DFT results

* SnS2, sheet, +0.8% uniaxial strain along a shortest lattice vector: HSE06@PBE calculated lowest direct bandgap 2.618 eV
* lonsdaleite (carbon), at 4 gigapascals: PBEsol+D3 volume per atom 5.6 Å³/atom [observed: C (P63/mmc) at ambient pressure: volume = 5.56 Å³/atom (diffraction)]
* Sb2Ge3O9, ultrathin sheet, ε_yy = +1.5%, other strain components zero, y in-plane and ⊥ shortest lattice vector: GGA-PBEsol (remark: doubtful) effective mass of electrons 5.31 mₑ
* ordered In0.5Ga0.5Se0.5Te0.5 (R3m, #160): LDA (VWN) (remark: doubtful: the gap is so narrow that the bands may be inverted) effective mass of electrons 0.05 mₑ
* ordered Zr0.25Hf0.75Si0.5Ge0.5 (Pm, #6): GGA-PBEsol average distance from the Hf site to its 7 nearest neighbors 2.771 Å
* CSi3 (P-4m2, #115): GGA-PBE DOS within ~0.2 eV of E_F 0.133 states/eV per atom
* Ti2GaC MAX phase (P6_3/mmc, #194): GGA-PBEsol unit-cell parameter a 3.045 Å, c 13.29 Å, mass per unit volume 5.521 g cm⁻³, mean NN distance 2.271 Å [observed: a = 3.07, c = 13.52 Å (MAX phase)]
* CdI2-type stannic selenide: DFT-LDA G_Hill 20.16 GPa, isotropic Young's modulus in the Voigt–Reuss–Hill (VRH) scheme 52.48 GPa, C11 110.1 GPa, C12 33.89 GPa, C13 30.06 GPa, C33 40.55 GPa
* GdZnPO (R-3m): MACE-MPA-0 (machine-learned potential) volume per atom 17.1 Å³/atom
* WRe2 (Fmmm, #69): GGA-PBEsol DOS within ~0.2 eV of E_F 0.904 states/eV per atom, ⟨v_F⟩ 6.709 10⁵ m/s
* LaNbO4 (P-4m2): HSE calculated lowest direct bandgap 3.452 eV [observed: LaNbO4 (C2/c): optical gap = 4.35 eV (from a fit that allows for excitons, at an unstated temperature, by diffuse reflectance, on a powder)]
* Mn3S4 (Fd-3m, #227), biaxially strained by +3.6% in the (111) plane, cell otherwise fixed: GGA-PBE mean NN distance 2.402 Å, minimum first-shell distance around S 2.364 Å, d_max from S to its first coordination shell 2.475 Å
* V13Fe8Al9 (R3m): GGA-PBE magnetic moment per atom 0.08 μB per atom
* ordered Mg0.125Cd0.125Zn0.75O (Cm, #8), +1% equibiaxial strain in (001): DFT-LDA hole effective mass (harmonic mean over directions) 0.497 mₑ
* Ti3Co3Ge2Si (P-6, #174), -1% equibiaxial strain in (0001): PET-MAD-S 1.6 (machine-learned potential) volume per atom 13.1 Å³/atom
* ordered Ir2Si0.5Ge0.5 (P-6m2, #187): GGA-PBEsol volume per atom 13.9 Å³/atom